Calculated properties

- KAgGa<sub>2</sub>S<sub>4</sub> (space group I-42m): mBEEF volume 24 A^3/atom
- SrMgRh<sub>2</sub>N<sub>2</sub> (space group P4/mmm): DFT (PBEsol) volume 16 A^3/atom
- β-tellurium trioxide, -1% biaxial strain in the (0001) plane: SOGGA11-X volume 11 A^3/atom; vs experiment: unstrained TeO3 (R-3c): volume = 11.27 Å³/atom (diffraction)
- Mg<sub>4</sub>SiGeO<sub>8</sub> (space group I-4): rigid-ion Morse (force field) volume 12 A^3/atom
- Sc<sub>3</sub>Si<sub>5</sub> (space group P-62m): DFT (r2SCAN) volume 17 A^3/atom
- ZnSiAsP (space group I2<sub>1</sub>2<sub>1</sub>2<sub>1</sub>): DFT (PBEsol) volume 20 A^3/atom
- PbSnSSe (space group P2/m), -1.5% uniaxial strain along [100]: optB88-vdW volume 27 A^3/atom
- Ga2AlNP2 (space group Imm2), -1% biaxial strain in the (001) plane: DFT (LDA) volume 16 A^3/atom
- InGa<sub>6</sub>P<sub>4</sub>Sb<sub>3</sub> (space group Cm): r²SCAN+rVV10 volume 24 A^3/atom
- LaAgIn<sub>5</sub> (space group P4/mmm): WC volume 25 A^3/atom
- TiNiZnIn (space group F-43m): BEEF-vdW volume 16 A^3/atom
- Mg<sub>4</sub>Bi<sub>2</sub>AsPO<sub>12</sub> (space group Amm2), at 3 GPa: PET-OMAD-S (machine-learned potential) volume 12 A^3/atom